DFT results

r²SCAN run on triclinic B₂P₂O₇F₂ (#1) finished: bulk modulus B0 = 34 GPa
r2SCANh run on LaN (Imm2) finished: volume = 18.7 Å³ per atom [experimental value: LaN (Fm-3m): volume = 18.50 Å³/atom (diffraction)]
r²SCAN run on monoclinic Si₇As₅ (#10) finished: formation energy = -0.08 eV/atom
r²SCAN run on rhombohedral NaScTi₂O₆ (#148) finished: bulk modulus B0 = 73 GPa
r²SCAN run on Li5AgIn4Al2Te12 (I-4), (106) surface finished: surface energy = 0.37 J m-2
r²SCAN run on rhombohedral LiWSbO₆ (#146) finished: max. k_t² = 2.0 %, d33,max = 4.4 pC/N, highest longitudinal piezoelectric stress constant = 1.11 C m⁻², maximum effective transverse piezoelectric coefficient e31,f = 1.32 C m⁻², piezoelectric voltage coefficient g33 along the direction of its maximum = 18.7 mV m/N, maximum energy harvesting figure of merit e31,f²/ε = 7.7 GPa
DD-r2SCANH run on monoclinic Ca₂Mg(CO₃)₃ (#5) finished: calculated bandgap energy = 9.47 eV
r²SCAN run on Ni4SiB (P-6), (11-21) surface, no spin finished: surface energy = 2.29 J m-2
TASK run on GeSi7C8 (P-3m1) finished: calculated bandgap energy = 1.16 eV
r2SCAN+D4 run on trigonal Y₂NF₂ (#164) finished: density = 5.49 g/cm3, formation energy ΔEcp relative to the most competing phases = 97 meV per atom, electronic density of states at the Fermi level N(EF) = 0.24 per eV per atom
r²SCAN run on orthorhombic W₉N (#38) finished: bulk modulus B0 = 329 GPa
r2SCAN, from the optical spectrum run on orthorhombic Rb₃AgAu₃ (#44) finished: Drude plasma frequency = 2.79 eV
r²SCAN run on monoclinic Ac₂BeO₄ (#14) finished: volume = 13.7 Å³ per atom
r2SCAN+U run on rhombohedral Be₂Mn₃O₈ (#166) finished: density = 4.54 g/cm3, formation energy ΔEcp relative to the most competing phases = 127 meV per atom
r2SCAN+rVV10 run on trigonal TmAgGeTe₃ (#156) finished: formation energy = -0.66 eV/atom
G0W0 with spin-orbit coupling run on triclinic Tl₂ReTcS₄ (#1) finished: calculated bandgap energy = 1.51 eV